{"compound": "ZrW2O8 (zirconium tungstate)", "space_group": "Pmn2_1", "system": "Se(O) (site 4 of 6), 1 out of 32", "method": "MGGAC", "theoretical largest gap near EF [eV]": 2.825, "theoretical E_gap (HOMO-LUMO) [eV]": 2.825, "observed": "undoped ZrW2O8 (P213): optical gap 4.0 eV (at an unstated temperature)"}
{"compound": "AlBP2", "space_group": "Pmn21", "system": "neutral Al interstitial, 32-atom cell", "method": "r²SCAN", "theoretical largest gap near EF [eV]": 0.592, "theoretical E_gap (HOMO-LUMO) [eV]": 0.000}
{"compound": "BaMgS4Si", "space_group": "P2_1/m", "system": "Al(Mg), 1 out of 4", "method": "DD-r2SCANH", "remark": "doubtful", "theoretical largest gap near EF [eV]": 1.958}
{"compound": "strontium manganese oxide (Sr3Mn2O7)", "space_group": "I4/mmm", "system": "V(O)^× (site 2 of 3), 48-atom supercell", "method": "HSE06", "remark": "not the ground state", "theoretical largest gap near EF [eV]": 0.335, "theoretical E_gap (HOMO-LUMO) [eV]": 0.000, "net spin magnetic moment per cell [Bohr magnetons]": 26, "largest local spin magnetic moment μ_spin [Bohr magnetons]": 3.467}
{"compound": "CdS5SeZn5", "space_group": "Cm", "system": "P(S) (site 1 of 5), 1 out of 15", "method": "r²SCAN", "theoretical largest gap near EF [eV]": 1.719, "theoretical E_gap (HOMO-LUMO) [eV]": 0.000}
{"compound": "Sr₂SnO₄", "space_group": "P4₂/ncm", "system": "rhenium substituting for tin, 1 of 4 replaced", "method": "DD-r2SCANH", "remark": "doubtful", "theoretical largest gap near EF [eV]": 3.832, "observed": "undoped Sr2SnO4 (Cmce): optical gap 4.6 eV (roughly, at an unstated temperature, by optical absorption)"}
{"compound": "ceria (CeO2)", "system": "Na(Ce), 1 out of 16", "method": "r²SCAN", "theoretical largest gap near EF [eV]": 1.859, "theoretical E_gap (HOMO-LUMO) [eV]": 0.000, "observed": "undoped CeO2 (Fm-3m): band gap 3.2 eV (bulk)"}
{"compound": "I2Sr2Te", "space_group": "P-3m1", "method": "DD-r2SCANH", "theoretical largest gap near EF [eV]": 4.546, "theoretical E_gap (HOMO-LUMO) [eV]": 4.546}
{"compound": "AsBGaP", "space_group": "R3m", "system": "V(P)^×, 28-atom supercell, -1.2% in-plane biaxial strain, (0001)-oriented in the ordered crystal's frame", "method": "HSE06", "theoretical largest gap near EF [eV]": 0.612, "theoretical E_gap (HOMO-LUMO) [eV]": 0.589, "net spin magnetic moment per cell [Bohr magnetons]": 0.999, "largest local spin magnetic moment μ_spin [Bohr magnetons]": 0.295}
{"compound": "ordered CaSe0.5Te0.5", "space_group": "P4/mmm", "system": "Te(Se)^×, 32-atom supercell", "method": "r²SCAN", "theoretical largest gap near EF [eV]": 2.085, "theoretical E_gap (HOMO-LUMO) [eV]": 2.085}
{"compound": "paratellurite (tellurium dioxide)", "method": "TASK", "theoretical largest gap near EF [eV]": 4.085, "theoretical E_gap (HOMO-LUMO) [eV]": 4.085, "observed": "optical gap 3.75 eV (α)"}
{"compound": "potassium copper phosphide (K2CuP)", "space_group": "Cmcm", "system": "V(Cu)^×, 32-atom supercell", "method": "HSE06", "remark": "doubtful: a hybrid seldom loses a moment, so this one has probably kept a false state from its start", "theoretical largest gap near EF [eV]": 1.536, "theoretical E_gap (HOMO-LUMO) [eV]": 0.000, "net spin magnetic moment per cell [Bohr magnetons]": 0.000, "largest local spin magnetic moment μ_spin [Bohr magnetons]": 0.000}
{"compound": "Cd6S2Se3Te", "space_group": "Cm", "system": "P(Se) (site 2 of 3), 1 out of 9", "method": "HSE06", "theoretical largest gap near EF [eV]": 1.161, "theoretical E_gap (HOMO-LUMO) [eV]": 0.000}
{"compound": "Ga2S2Te", "space_group": "I41md", "system": "Ca substituting for Ga, 25% Ca", "method": "B3LYP", "remark": "doubtful", "theoretical largest gap near EF [eV]": 1.375}
{"compound": "GeSi5", "space_group": "Pm", "system": "As(Ge), 1 out of 8", "method": "HSE06", "theoretical largest gap near EF [eV]": 0.814, "theoretical E_gap (HOMO-LUMO) [eV]": 0.000}
{"compound": "ordered Mg0.125Cd0.75Zn0.125Se", "space_group": "I-4m2", "system": "V(Se)^× (next to 3 Cd and 1 Mg), 32-atom supercell", "method": "HSE06", "theoretical largest gap near EF [eV]": 1.933, "theoretical E_gap (HOMO-LUMO) [eV]": 1.933}
{"compound": "vacancy-ordered double perovskite cesium tellurium bromide", "space_group": "Fm-3m", "method": "HSE06", "theoretical largest gap near EF [eV]": 2.739, "theoretical E_gap (HOMO-LUMO) [eV]": 2.739, "observed": "optical gap 2.2 eV (optical)"}
{"compound": "ordered HfSn0.5Ge0.5O4", "space_group": "Pmmm", "system": "N(O) (next to 1 Hf and 2 Sn), 1 out of 24", "method": "GGA-PBEsol", "remark": "doubtful", "theoretical largest gap near EF [eV]": 0.684}
{"compound": "MnPt3O8", "system": "neutral O vacancy (next to 1 Mn and 2 Pt) in a sheet, 36-atom cell", "method": "HISS", "remark": "not the ground state", "theoretical largest gap near EF [eV]": 1.657, "theoretical E_gap (HOMO-LUMO) [eV]": 1.657, "net spin magnetic moment per cell [Bohr magnetons]": 9, "largest local spin magnetic moment μ_spin [Bohr magnetons]": 3.178}
{"compound": "PtSe", "space_group": "P42/m", "method": "r2SCAN0", "theoretical largest gap near EF [eV]": 1.729, "theoretical E_gap (HOMO-LUMO) [eV]": 1.729}
{"compound": "thallium copper indium chloride (TlCu2InCl6)", "space_group": "R-3", "system": "Ge(In), 1 out of 4", "method": "EV93", "theoretical largest gap near EF [eV]": 1.466, "theoretical E_gap (HOMO-LUMO) [eV]": 0.000}
{"compound": "tetragonal germanium dioxide", "system": "Ir(Ge), 1 out of 8", "method": "GGA-PBEsol", "remark": "doubtful", "theoretical largest gap near EF [eV]": 0.470, "observed": "undoped GeO2 (rutile, P42/mnm): optical gap 5.35 eV (direct-allowed transition)"}
{"compound": "HfGeO4 (hafnium germanate)", "space_group": "P4/nbm", "method": "r2SCAN+D3(BJ)", "theoretical largest gap near EF [eV]": 4.668, "theoretical E_gap (HOMO-LUMO) [eV]": 4.668}
{"compound": "barium copper oxide (BaCu3O4)", "space_group": "Cmmm", "system": "Sb(Cu) (site 2 of 2), 1 out of 12", "method": "HSE06", "remark": "doubtful: the cells may be in different spin or electronic states, so their differences needn't come from the stated change", "theoretical largest gap near EF [eV]": 2.152, "theoretical E_gap (HOMO-LUMO) [eV]": 0.000}